{"compound": "BiBrO₂Sr", "space_group": "Cmcm", "method": "r2SCAN+rVV10", "density [g/cm³]": 6.56, "energy above competing phases [meV/atom]": -81, "cohesive energy [eV/atom]": 4.52}
{"compound": "AsF₆K", "space_group": "R3̄", "method": "r2SCAN+rVV10", "calculated least direct gap [eV]": 6.78}
{"compound": "CsAu3Te2", "space_group": "P-3m1", "method": "r2SCAN+rVV10", "electron effective mass [electron masses]": 0.28}
{"compound": "lithium copper niobium sulfide (Li₃Cu₃Nb₂S₈)", "space_group": "I2₁3", "method": "an independent-particle absorption spectrum (r2SCAN, shifted to HSE06's gap)", "birefringence at 589 nm": 0.000}
{"compound": "potassium aluminum fluoride (KAlF₄)", "space_group": "Cmcm", "method": "r2SCAN+rVV10", "density [g/cm³]": 2.93, "energy above competing phases [meV/atom]": -16, "cohesive energy [eV/atom]": 5.06}
{"compound": "yttrium niobium oxide (YNbO₄)", "space_group": "I4₁/amd", "measured": "YNbO4 (monoclinic fergusonite, C2/c): band gap = 4.55 eV (powder, UV-vis diffuse reflectance)", "method": "HSE06 hybrid DFT", "calculated band gap [eV]": 5.8}
{"compound": "Hf₂Nb₄Pt intermetallic", "space_group": "I4/mmm", "method": "r2SCAN meta-GGA", "magnetic moment [μB per atom]": 0.0}
{"compound": "scandium rhenium carbide (Sc₂ReC₃)", "space_group": "P6₃/mmc", "method": "r2SCAN meta-GGA", "remark": "the magnetic order is undecided", "largest atomic moment [μB]": 0.37, "magnetisation [T]": 0.11, "size of the spin polarisation at Fermi level [%]": 38, "lead of parallel spins over the best other order [meV per magnetic atom]": 2}
{"compound": "mercury antimonide (Hg₇Sb₂)", "space_group": "R3̄m", "method": "r2SCAN+rVV10", "formation energy [eV per atom]": 0.1}
{"compound": "lithium zinc tantalum oxide (Li₅Zn₄Ta₇O₂₄)", "space_group": "R3", "method": "r2SCAN meta-GGA", "magnetic moment [μB per atom]": 0.0}
{"compound": "lithium platinum hydride (Li₂PtH₄)", "space_group": "I4/mmm", "method": "r2SCAN meta-GGA", "formation energy [eV per atom]": -0.5}
{"compound": "TiTc₃ intermetallic", "space_group": "Fm3̄m", "method": "r2SCAN meta-GGA", "density [g/cm³]": 9.77, "energy above competing phases [meV/atom]": 56, "cohesive energy [eV/atom]": 6.13, "states at Fermi level [per eV per atom]": 0.70}
{"compound": "yttrium scandium sulfide (YScS₂)", "space_group": "Fd3̄m", "method": "isotropic Eliashberg theory in r2SCAN", "superconducting temperature by isotropic Eliashberg theory in r2SCAN [K]": 5.5}
{"compound": "sodium palladium mercury sulfide (NaPd₃HgS₂)", "space_group": "R3̄m", "method": "phonons alone in PBEsol, at 300 K", "mean free path of electrons at 300 K [nm]": 18.2}
{"compound": "LaBiO2Cl2", "space_group": "P4/nmm", "method": "r2SCAN, of the electrons alone, at long wavelengths", "birefringence": 0.164, "refractive index": 2.223}
{"compound": "GaAsO3", "space_group": "P63mc", "method": "r2SCAN meta-GGA", "density [g/cm³]": 4.87, "energy above competing phases [meV/atom]": 122, "cohesive energy [eV/atom]": 4.40}